First-principles data

compound	space group	theory	result	expt.
hexagonal VWReS₆	No. 176	HSE06	calculated minimum direct band gap 1.32 eV; calculated SOC-corrected band gap 1.28 eV	-
tetragonal CsReO₄	No. 88	PBE0	calculated minimum direct band gap 6.89 eV; ρ 4.75 g cm⁻³; decomposition energy (negative if stable) -222 meV atom⁻¹	CsReO4 (orthorhombic H0_4, Pnma): density = 4.99 g/cm³
hexagonal RbSiAsTe	No. 186	HSE06	calculated minimum direct band gap 2.34 eV	-
Y2CF2	P-3m1	HSE06	calculated minimum direct band gap 2.15 eV	-
orthorhombic CdAl₂S₄	No. 63	HSE06	calculated minimum direct band gap 3.55 eV	CdAl2S4 (I-4): band gap = 3.82 eV (single crystal, 295 K, transmittance and reflectance)
orthorhombic SrNb₂Se₄	No. 57	HSE06	calculated minimum direct band gap 1.20 eV; ρ 5.90 g cm⁻³; decomposition energy (negative if stable) 19 meV atom⁻¹	-
orthorhombic BaLaScZrO₆	No. 26	HSE06	calculated minimum direct band gap 5.13 eV; calculated SOC-corrected band gap 5.11 eV	-
Zn10Si9As16Te4	I-4	r2SCANh	calculated minimum direct band gap 1.96 eV; calculated SOC-corrected band gap 1.79 eV; ρ 4.92 g cm⁻³; decomposition energy (negative if stable) 31 meV atom⁻¹	-
trigonal Li₃Ba₂NbP₄	No. 164	HSE06	calculated minimum direct band gap 0.79 eV; ρ 3.51 g cm⁻³; decomposition energy (negative if stable) 85 meV atom⁻¹	-
trigonal SrMg₂(PO₄)₂	No. 147	HSE06	calculated minimum direct band gap 6.71 eV; calculated SOC-corrected band gap 6.70 eV	-
rhombohedral Si₂S₃	No. 148	HSE06	calculated minimum direct band gap 3.92 eV	-
orthorhombic Mg₂PdO₄	No. 65	HSE06	calculated minimum direct band gap 3.40 eV	-